Simulation summary

| formula | space group | case | theory | calculated band-gap energy [eV] | lab value |
|---|---|---|---|---|---|
| ordered Cs₀.₅Rb₁.₅GeCl₃Br | Amm2, no. 38 | - | evGW0@r2SCAN | 2.8 | - |
| AgLi₃Sr₄Te₄F₄ | I4̄2m, no. 121 | - | DFT-HSE06 | 3.3 | - |
| SnPb₂SeTe₂ | P3m1, no. 156 | (112̄0) face, 4.4 Å thick | DFT-HSE06 | 1.7 | - |
| Au₄PtY₅ | P4/mmm, no. 123 | (110) face, 5.0 Å thick | DFT-r2SCAN | 0.0 | - |
| La2InGe | Amm2 | (010) surface, 13.9 Å film | DFT-HSE06 | 0.0 | - |
| Al₃MnZr₃Si₂ | P6̄2m, no. 189 | - | PBEsol+DMFT | 0.0 | - |
| Pd₅Fe₂ | C2/c, no. 15 | (001) face, 10.5 Å thick | DFT-r2SCAN | 0.0 | - |
| ordered Ta₀.₂Nb₀.₈Mo | P4/mmm, no. 123 | (110) face, 6.8 Å thick | DFT-PBEsol | 0.0 | - |
| AuRbSeS₂ | C2/c, no. 15 | - | DFT-HSE06 | 2.6 | - |
| Ni₂Sc₃Mg₂ | Cmmm, no. 65 | (110) face, 7.2 Å thick | DFT-r2SCAN | 0.0 | - |
| Pd₈Pt₂Rh | C2/m, no. 12 | (001) face, 11.8 Å thick | BEEF-vdW | 0.0 | - |
| Mn2Fe4CoNiPd4 | Pmm2 | - | HSE03 | 0.0 | - |
| GaTi₃N | P4/mbm, no. 127 | (100) face, 11.3 Å thick | DFT-HSE06 | 0.0 | - |
| Sn₂RbKS₂O | C2/m, no. 12 | - | DFT-PBEsol | 0.8 | - |
| Cr₈V | I4/mmm, no. 139 | - | rMS-RPBEl | 0.0 | - |
| HgLiKF₆ | P312, no. 149 | (112̄0) face, 5.4 Å thick | DFT-r2SCAN | 0.8 | - |
| HfPo | Fm-3m | (001) surface, 5.9 Å film | DFT-HSE06 | 0.0 | - |
| CoFeTe₄ | P2/m, no. 10 | nanosheet, 2-layer stack | DFT-HSE06 | 0.0 | - |
| AuY | Cmcm, no. 63 | (100) face, 9.2 Å thick | DFT-HSE06 | 0.0 | - |
| Ba3Ge4 | Immm | (010) surface, 7.5 Å film | HISS | 0.0 | - |
| TiIr3 | P63/mmc | - | HISS | 0.0 | - |
| Ni₃Si (trinickel silicide) | I4/mmm, no. 139 | (100) face, 3.5 Å thick | DFT-HSE06 | 0.0 | bulk Ni3Si (Pm-3m): band gap 0 eV (metallic, no gap) |
| beta-zirconium monosilicide | Cmcm, no. 63 | (100) face, 5.6 Å thick | TM | 0.0 | bulk ZrSi (phase not stated): band gap 0 eV (metallic, no gap) |
| Co₂LaAsN | Cmcm, no. 63 | (100) face, 3.7 Å thick | HSEsol | 0.0 | bulk Co2LaAsN (Cmcm): band gap 0 eV (metallic, no gap) |